DFT-HSE06 predicts that Cs2PaTaO6 (Fm-3m) has a calculated minimum vertical gap between the valence and conduction bands of 4.63 eV.
DFT-HSE06 gives YGaS2 (R-3m) a calculated minimum vertical gap between the valence and conduction bands of 2.62 eV, a crystal density of 3.85 g/cm^3 and an E_hull (compound itself excluded from the hull) of 150 meV/atom.
DFT-r2SCAN gives Mg2VN3 (Cmc21) a calculated minimum vertical gap between the valence and conduction bands of 2.52 eV.
DFT-HSE06 gives InGa2S3 (Cm) a calculated minimum vertical gap between the valence and conduction bands of 2.66 eV, a crystal density of 3.72 g/cm^3 and an E_hull (compound itself excluded from the hull) of 12 meV/atom.
DFT-HSE06 predicts that CaGa2P2 (P63/mmc) has a calculated minimum vertical gap between the valence and conduction bands of 1.64 eV.
DFT-HSE06 gives tetragonal perovskite BaTiO3 a calculated minimum vertical gap between the valence and conduction bands of 3.89 eV, a crystal density of 6.00 g/cm^3 and an E_hull (compound itself excluded from the hull) of -26 meV/atom. Measurements on it find a smallest direct gap of 3.05 eV (298 K, optical absorption) and a density of 6.017 g/cm³.
r²SCAN+rVV10 predicts that LiMgCl3 (C2/m) has a calculated minimum vertical gap between the valence and conduction bands of 6.52 eV.
HSE06+D3 gives HfS3 (P21/m) a calculated minimum vertical gap between the valence and conduction bands of 1.96 eV, a calculated E_g (with SOC) of 1.87 eV, a crystal density of 5.83 g/cm^3 and an E_hull (compound itself excluded from the hull) of -75 meV/atom. Experiment gives it a band gap of 2.45 eV (monoclinic P2_1/m, single crystal, UV-VIS absorption) and a density of 5.7 g/cm³. Experiment gives HfS3 (monoclinic ZrSe3-type, P21/m) a smallest direct gap of 2.3 eV (nanostructure, UV-vis-NIR absorption).
DFT-HSE06 gives ordered ScOI0.5Cl0.5 (P4mm) a calculated minimum vertical gap between the valence and conduction bands of 3.78 eV.
DFT-HSE06 predicts that ordered CsAuBr0.5Cl2.5 (I4mm) has a calculated minimum vertical gap between the valence and conduction bands of 1.09 eV.
DFT-HSE06 gives LiCu2VO4 (I-42m) a calculated minimum vertical gap between the valence and conduction bands of 2.19 eV.
DFT-r2SCAN predicts that AgThTeF3 (R3m) has a calculated minimum vertical gap between the valence and conduction bands of 1.48 eV.